According to DFT (PBEsol), a neutral Zn interstitial in ZnBa$_2$O$_3$ (space group No. 15) (24-atom cell) has a maximum host-atom displacement Δr$_{max}$ of 0.496 angstrom.

According to DFT (r2SCAN), trigonal Te (space group No. 152) has a computed energy band gap of 0.53 eV. Experiment gives it a band gap of 0.32 eV (300 K, direct).

According to DFT (PBEsol), a neutral In-on-Al antisite in In2AlN3 (space group Cmc21) (36-atom cell) has a computed largest gap near E$_F$ of 0.762 eV and a computed energy gap between occupied and unoccupied states of 0.762 eV.

According to hybrid DFT (HSE06), a neutral O interstitial defect in ordered Sc$_{0.5}$Ga$_{0.5}$N (space group No. 166) (28-atom cell) has a computed largest gap near E$_F$ of 2.971 eV and a computed energy gap between occupied and unoccupied states of 2.971 eV.

According to DFT (PBE), a (001)-oriented surface of monoclinic HfO$_2$ (7.8 Å film) (remark: doubtful: the cells may differ in a second way, such as a distortion that only some of them made, so their differences needn't come from the stated change) has an ionization potential of 6.96 eV.

According to DFT (r2SCAN), a (10-10) slab of Ru (about 12 Å thick, with Fe for the outermost Ru) has a net magnetic moment μ of 0.56 μ_B/atom.

At the DFT (PBEsol) level, a (11-20)-oriented surface of CuPt-ordered InAs$_{0.5}$Sb$_{0.5}$ (6.7 Å film) shows an average nearest-neighbor distance of 2.680 angstrom, a z$_{max}$ − z$_{min}$ of the slab's atomic positions of 5.187 angstrom and a shortest nearest-neighbor distance of 2.613 angstrom.

According to DFT (PBEsol), a neutral He interstitial in Si6Ge5C (space group Cm) (36-atom cell, from the pure elements) has an energy of formation of 1.09 eV.

According to DFT (PBE), a (100)-oriented surface of Nb$_2$MgO$_6$ (space group No. 113) (7.1 Å film) has an ionization potential of 7.78 eV.

According to r²SCAN+rVV10, a (100)-oriented surface of NiCo$_2$Si$_6$ (space group No. 139) (7.5 Å film) (remark: doubtful: the cell's symmetry or starting geometry may have kept it from a lower structure) has an electron work function of 5.16 eV.

According to PBE+D3(BJ), Se substituting for Sb in Ga3PAsSb (space group P3m1) (1 in 4) has a computed energy gap between occupied and unoccupied states of 0.000 eV.

At the DFT (PBE) level, a neutral Sb vacancy (next to 4 Ga) in ordered In$_{0.2}$Ga$_{0.6}$Al$_{0.2}$Sb (space group No. 8) (30-atom cell, from the pure elements) (remark: doubtful) shows an energy of formation of 2.48 eV.

At the MS2 level, Si$_2$CGe (space group No. 156) shows an average DOS within approximately ±0.4 eV of the Fermi level of 0.138 states/eV per atom.

According to EAM (force field), Au$_4$Pd (space group No. 12) (remark: without LO-TO splitting) has a highest optical phonon frequency at Γ of 144 cm⁻¹.

At the DFT (PBEsol) level, the (100) surface of Al5P2As3 (space group I-4m2) (4.0 Å film) shows a conduction band minimum below the vacuum level of 3.80 eV.

According to MACE-MPA-0 (machine-learned potential), SnZrSrBaO$_6$ (space group No. 82) has a formation energy from the elements of -2.88 eV per atom.

At the PET-OMAD-S (machine-learned potential) level, HfSi (space group No. 194) shows an atomic volume of 19.4 Å³ per atom. When HfSi (Pnma) is measured, the volume is 16.97 Å³/atom (diffraction).

According to DFT (PBE), the (11-20) surface of In2AlP3 (space group P3m1) (8.2 Å film) has an average nearest-neighbor distance of 2.451 angstrom, a z$_{max}$ − z$_{min}$ of the slab's atomic positions of 6.861 angstrom and a shortest nearest-neighbor distance of 2.342 angstrom.

At the DFT (r2SCAN) level, Ga$_3$In$_2$AlAs$_6$ (space group No. 157) shows an atomic volume of 24.6 Å³ per atom.

At the MACE-MPA-0 (machine-learned potential) level, Ga on the Si site (next to 3 Hf, 2 Si and 4 Zr) in ordered Zr$_{0.5}$Hf$_{0.5}$Si (space group No. 11) (1 in 16) shows a substitution energy E$_{sub}$ of 0.54 eV.

According to DFT (PBE), ordered LiZn$_{0.5}$Cd$_{0.5}$P (space group No. 115) has an incompressibility of 58 GPa.

According to DFT (PBEsol), Sn$_3$CGe$_2$ (space group No. 156) has a unit-cell parameter a of 4.057 angstrom and a lattice constant c of 10.13 angstrom.

According to DFT (PBEsol), a (110)-oriented surface of half-Heusler BiCoZr (10.9 Å film) (remark: doubtful: the gap is so narrow that the bands may be crossed or inverted) has a computed energy band gap of 0.13 eV.

At the DFT-LDA level, O on the F site in FeLi$_3$F$_6$ (space group No. 162) (16.7% O) shows a net μ$_{spin}$ per cell of 4 Bohr magnetons and a maximum local spin moment of 3.000 Bohr magnetons.